{"compound": "hexagonal La2O3", "space_group": "P-3m1", "method": "DFT-r2SCAN", "bulk modulus [GPa]": 122, "experiment": "bulk modulus = 113 GPa (powder, high-pressure equation of state)"}
{"compound": "tetragonal scandium(III) phosphate (ScPO4)", "space_group": "I-4, No. 82", "method": "revPBE+D3(BJ)-ATM", "bulk modulus [GPa]": 9}
{"compound": "ZrGeSi2O8", "space_group": "C2", "method": "rigid-ion Morse (force field)", "bulk modulus [GPa]": 3}
{"compound": "tetragonal Mg2SSe", "space_group": "P-4m2, No. 115", "method": "DFT-PBE", "bulk modulus [GPa]": 50}
{"compound": "orthorhombic Si6Ta2Ti", "space_group": "C222, No. 21", "method": "MACE-MPA-0 (machine-learned potential)", "bulk modulus [GPa]": 222}
{"compound": "C15 yttrium dialuminide", "method": "MACE-MPA-0 (machine-learned potential)", "bulk modulus [GPa]": 71, "experiment": "bulk modulus = 80 GPa"}
{"compound": "orthorhombic Au4P4PbSn", "space_group": "Amm2, No. 38", "method": "PET-OMat-S (machine-learned potential)", "bulk modulus [GPa]": 79}
{"compound": "rhombohedral O6Sb2Sn", "space_group": "R3, No. 146", "method": "PBE+D3(BJ)", "bulk modulus [GPa]": 47}
{"compound": "Co2NBr", "space_group": "P3m1", "method": "MACE-MPA-0 (machine-learned potential)", "bulk modulus [GPa]": 57}
{"compound": "rhombohedral AsLi2O6Ta", "space_group": "R-3, No. 148", "method": "DFT-PBEsol", "bulk modulus [GPa]": 172}
{"compound": "cubic BaCaO6Zr2", "space_group": "Fm-3m, No. 225", "method": "DFT-PBEsol", "bulk modulus [GPa]": 165}
{"compound": "Cd6SSe2Te3", "space_group": "P3m1", "method": "PET-OMat-S (machine-learned potential)", "bulk modulus [GPa]": 40}
{"compound": "In2AuSb3", "space_group": "P-3m1", "method": "DFT-r2SCAN", "bulk modulus [GPa]": 53}
{"compound": "trigonal AlGa2N2Sb", "space_group": "P3m1, No. 156", "method": "MACE-MPA-0 (machine-learned potential)", "bulk modulus [GPa]": 66}
{"compound": "tetragonal PPbSY", "space_group": "P4/mmm, No. 123", "method": "MACE-MPA-0 (machine-learned potential)", "bulk modulus [GPa]": 68}
{"compound": "rock-salt indium mononitride", "space_group": "Fm-3m, No. 225", "method": "DFT-PBE", "bulk modulus [GPa]": 162, "experiment": "bulk modulus = 170 GPa (rocksalt)"}
{"compound": "orthorhombic AgCu3Ni2Sn2", "space_group": "Amm2, No. 38", "method": "MACE-MPA-0 (machine-learned potential)", "bulk modulus [GPa]": 110}
{"compound": "monoclinic Ni5S8", "space_group": "C2/m, No. 12", "method": "PET-OMat-S (machine-learned potential)", "bulk modulus [GPa]": 66}
{"compound": "TaMo", "space_group": "Pm-3m", "method": "MACE-MPA-0 (machine-learned potential)", "bulk modulus [GPa]": 271}
{"compound": "trigonal ClPZn2", "space_group": "P3m1, No. 156", "method": "PET-OMAD-S+D3(BJ) (machine-learned potential)", "bulk modulus [GPa]": 46}
{"compound": "tetragonal dibarium titanate (Ba2TiO4)", "space_group": "I4/mmm, No. 139", "method": "DFT-PBEsol", "bulk modulus [GPa]": 116}
{"compound": "orthorhombic CoMn2Ni", "space_group": "Pmmm, No. 47", "method": "MEAM (force field)", "bulk modulus [GPa]": 173}
{"compound": "Nb", "space_group": "Im-3m", "method": "optB86b-vdW", "bulk modulus [GPa]": 180, "experiment": "bulk modulus = 170.3 GPa (bcc)"}
{"compound": "rhombohedral Sc2Se2Te", "space_group": "R3m, No. 160", "method": "PBE+D3(BJ)", "bulk modulus [GPa]": 38}